Within HSE06, MgGa<sub>2</sub>Te<sub>4</sub> in I-4, tetragonal is found to have a theoretical minimum direct band gap of 2.37 eV and a theoretical E<sub>gap</sub> with SO coupling of 1.96 eV. Within HSE06, calcium titanium oxide in R-3, rhombohedral is found to have a theoretical minimum direct band gap of 5.48 eV and a D<sub>calc</sub> of 3.74 g cm⁻³. Experiment gives CaTiO3 (orthorhombic perovskite, Pnma) a smallest direct gap of 3.5 eV (Gamma-Gamma, approximate). Experiment gives CaTiO3 (perovskite, Pnma) a density of 4 g/cm³ (approximate). Within HSE06, strontium bromoiodide in Pbcm, orthorhombic is found to have a theoretical minimum direct band gap of 4.82 eV and a theoretical E<sub>gap</sub> with SO coupling of 4.56 eV. Measurements on SrIBr (Pnma) find an optical gap of 5.7 eV (78 K). Within HSE06+D3, PdZrCl<sub>6</sub> in C2/m, monoclinic is found to have a theoretical minimum direct band gap of 2.80 eV and a D<sub>calc</sub> of 3.40 g cm⁻³. Zn<sub>3</sub>WO<sub>6</sub> in R3, rhombohedral was studied in HSE06, where its theoretical minimum direct band gap equals 4.24 eV, its theoretical E<sub>gap</sub> with SO coupling equals 4.18 eV, its D<sub>calc</sub> equals 7.27 g cm⁻³ and its E<sub>hull</sub> (compound itself excluded from the hull) equals 64 meV atom⁻¹. AgSnBSe<sub>4</sub> in I-4, tetragonal was studied in r²SCAN+rVV10, where its theoretical minimum direct band gap equals 1.55 eV. Ra2CaCl6 in Immm was studied in HSE06, where its theoretical minimum direct band gap equals 6.37 eV. Ac<sub>2</sub>CCl<sub>2</sub> in R-3m, rhombohedral was studied in HSE06, where its theoretical minimum direct band gap equals 1.04 eV. ordered Ga<sub>0.5</sub>Al<sub>0.5</sub>N in Pna2<sub>1</sub>, orthorhombic was studied in HSE06, where its theoretical minimum direct band gap equals 4.40 eV. LiThGeH in P-6m2, hexagonal was studied in r2SCAN, where its theoretical minimum direct band gap equals 0.29 eV. InAlTe2 in I4/mcm was studied in HSE06, where its theoretical minimum direct band gap equals 0.23 eV. HgIn<sub>2</sub>Se<sub>2</sub> in P-3m1, trigonal was studied in HSE06, where its theoretical minimum direct band gap equals 1.06 eV. Within HSE06, Li<sub>2</sub>CuAs in F-43m, cubic is found to have a theoretical minimum direct band gap of 1.51 eV. KTl2ScCl6 in Fm-3m was studied in HSE06, where its theoretical minimum direct band gap equals 5.10 eV. Within r2SCAN, In2GeP2 in R3m is found to have a theoretical minimum direct band gap of 0.44 eV. KSbP<sub>2</sub>Se<sub>6</sub> in P2<sub>1</sub>, monoclinic was studied in HSE06, where its theoretical minimum direct band gap equals 2.63 eV. ordered W<sub>0.4</sub>Mo<sub>0.6</sub>Se<sub>0.4</sub>S<sub>1.6</sub> in P3m1, trigonal was studied in HSE06, where its theoretical minimum direct band gap equals 1.09 eV. Within r²SCAN+rVV10, YP<sub>12</sub>I<sub>3</sub> in P-1, triclinic is found to have a theoretical minimum direct band gap of 0.63 eV. Within HSE06, strontium gallate in P6<sub>3</sub>22, hexagonal is found to have a theoretical minimum direct band gap of 4.45 eV, a D<sub>calc</sub> of 4.57 g cm⁻³ and an E<sub>hull</sub> (compound itself excluded from the hull) of 91 meV atom⁻¹. Li<sub>2</sub>HgSiTe<sub>4</sub> in I-4, tetragonal was studied in HSE06, where its theoretical minimum direct band gap equals 2.51 eV. Within HSE06, CsScTe3 in P21/c is found to have a theoretical minimum direct band gap of 1.71 eV. Within r²SCAN+rVV10, IrSi<sub>3</sub>P<sub>3</sub> in Cm, monoclinic is found to have a theoretical minimum direct band gap of 2.08 eV. Measurements on it find a smallest direct gap of 1.8 eV (powder, diffuse reflectance). Within HSE06, molybdenum oxide tetrafluoride in I4, tetragonal is found to have a theoretical minimum direct band gap of 5.62 eV. Within HSE06, Ba4BN3H2 in R-3m is found to have a theoretical minimum direct band gap of 2.24 eV, a D<sub>calc</sub> of 4.37 g cm⁻³ and an E<sub>hull</sub> (compound itself excluded from the hull) of 35 meV atom⁻¹. Within HSE06, SrLa<sub>2</sub>Ga<sub>2</sub>O<sub>7</sub> in I4/mmm, tetragonal is found to have a theoretical minimum direct band gap of 4.97 eV. K<sub>2</sub>ThV<sub>2</sub>O<sub>8</sub> in R-3m, rhombohedral was studied in PBEsol, where its theoretical minimum direct band gap equals 3.85 eV. Na<sub>2</sub>(N<sub>3</sub>)(OCN) in R3m, rhombohedral was studied in HSE06, where its theoretical minimum direct band gap equals 5.11 eV. Within HSE06+D3, tantalum(V) oxybromide in Immm, orthorhombic is found to have a theoretical minimum direct band gap of 3.17 eV, a D<sub>calc</sub> of 5.50 g cm⁻³ and an E<sub>hull</sub> (compound itself excluded from the hull) of 14 meV atom⁻¹. Ba₂CdWO₆ in I4/m, #87 was studied in HSE06, where its theoretical minimum direct band gap equals 4.84 eV, its D<sub>calc</sub> equals 7.61 g cm⁻³ and its E<sub>hull</sub> (compound itself excluded from the hull) equals -29 meV atom⁻¹. Within HSE06, thorium tritelluride in P2<sub>1</sub>/m, monoclinic is found to have a theoretical minimum direct band gap of 1.11 eV. Pb<sub>3</sub>In<sub>2</sub>Se<sub>3</sub>Cl<sub>2</sub> in R3m, rhombohedral was studied in r²SCAN+rVV10, where its theoretical minimum direct band gap equals 0.53 eV. Within r2SCAN, SrNiF<sub>6</sub> in R-3m, rhombohedral is found to have a theoretical minimum direct band gap of 2.15 eV.